Simulation summary

TM run on rhombohedral Ni₃Cu₂ intermetallic [R3̄m] finished: N(E) within ~0.2 eV of E_F = 0.949 states/eV per atom, electron spin polarization in an energy window around E_F = -62.03 %, maximum local spin moment = 0.696 μB
rev-vdW-DF2 run on trigonal CrS₂ (chromium disulfide) [P3̄m1] finished: magnetic moment = 0.69 μB per atom
r²SCAN+D3(BJ) run on triclinic C₁₀H₆Cl₂N₂O₄ [P1̄], -1% biaxial strain in the (001) plane finished: cell parameter a = 4.676 Å, b-axis lattice constant = 5.789 Å, lattice constant c = 10.52 Å, mass per unit volume = 1.766 g/cc, average nearest-neighbor distance ⟨d_NN⟩ = 1.213 Å, shortest Cl–neighbor distance in the first coordination shell = 1.721 Å; vs measured: C10H6Cl2N2O4 (P-1): a = 4.782, b = 5.826, c = 10.702 Å (single crystal, 150 K, single-crystal X-ray diffraction, on the paper's own axes)
PBEsol run on beta-gallium sesquioxide [C2/m] finished: computed band gap = 2.21 eV; vs measured: band gap = 4.7 eV (β, approximate)
HSE06+D3 run on triclinic C₂₈H₂₆Ge₂ [P1̄] (remark: doubtful: two programs disagree under rVV10) finished: conduction-band effective mass = 3.59 mₑ
HSE06 run on monoclinic Sn₃Mg₃Se₂Te₄ [C2/m], +2% uniaxial strain along [001] finished: computed minimum direct band gap = 0.843 eV
r²SCAN+D3(BJ) run on monoclinic tin platinum selenide SnPt₂Se₆ [C2/m] finished: formation energy from the elements = -0.46 eV atom⁻¹
HSE12s run on tetragonal Hf₅Mn₄Co intermetallic [P4/mmm] (remark: doubtful: it relaxed to a cell whose proportions differ from the given one's by over 8%) finished: N(E) within ~0.2 eV of E_F = 0.412 states/eV per atom, electron spin polarization in an energy window around E_F = 13.01 %, maximum local spin moment = 4.587 μB
r2SCAN run on hexagonal YAgSn intermetallic [P6₃mc], +2.4% biaxial strain in the (0001) plane finished: strain along the (0001) plane normal = -1.467 %
rev-vdW-DF2 run on triclinic CF₅NS₂ [P1̄] finished: conduction-band effective mass = 2.79 mₑ
SCAN run on orthorhombic SrBa₂Li₃AsSb₂ [Amm2] (remark: doubtful: it includes the strain energy of another functional's geometry) finished: formation energy from the elements = -1.02 eV atom⁻¹
vdW-DF-cx run on MnIr4Ge6 [I-42m] (remark: not the ground state) finished: computed band gap = 0.00 eV
LC-ωPBE run on monoclinic Ga₆As₃P₂Sb [Cm] finished: computed band gap = 5.11 eV
r2SCAN run on orthorhombic rubidium lead antimonide Rb₂PbSb₂ [Ibam] finished: bulk modulus K = 14 GPa
SevenNet-l3i5 (machine-learned potential) run on cubic Ti₆IrPd intermetallic [Pm3̄] (remark: without LO-TO splitting) finished: highest-frequency Γ mode without LO–TO splitting = 290 cm^-1
HSE06 run on orthorhombic potassium gold hafnium telluride K₂Au₂HfTe₄ [C222] finished: strong-absorption onset (α = 10 μm⁻¹) = 2.262 eV, reflectivity at 589 nm = 29.70 %, index of refraction at 589 nm = 3.371, extinction coefficient at 589 nm = 0.270, index of refraction at 193 nm = 2.020, extinction coefficient at 193 nm = 1.361